First-principles data

## Ni$_{3}$Ta [P2$_{1}$/m, #11]
HSE06 results
E$_{form}$: -0.3 eV/atom

## BiAgCs$_{2}$Cl$_{6}$ double perovskite
HSE06 results
a-axis lattice constant: 10.925 angstrom
expt.: a = 10.751 Å (single crystal, 293 K, single-crystal X-ray diffraction)

## marcasite-type OsP2 [Pnnm]
rev-vdW-DF2 results
volume per atom: 15 A^3/atom
expt.: volume = 14.45 Å³/atom (120 K, diffraction)

## Zn3P2S8 [P-4n2]
HSE06 results
E$_{form}$: -0.6 eV/atom

## skutterudite CoAs3 [Im-3]
B3LYP results
a-axis lattice constant: 8.326 angstrom
expt.: a = 8.206 Å (skutterudite, 298 K)

## orthorhombic YFeO3 [Pnma]
PBEsol results
remark: the highest polar mode's
frequency of the q = 0 transverse optical mode: 526 cm^-1

## strontiofluorite (SrF$_{2}$), r2SCAN-optimized structure
r2SCAN0 results
calculated band gap: 10.2 eV

## FeO [Fm-3m]
PBEsol results
E$_{form}$: -0.9 eV/atom
expt.: formation enthalpy = -272 kJ/mol (powder, tabulated thermochemical value)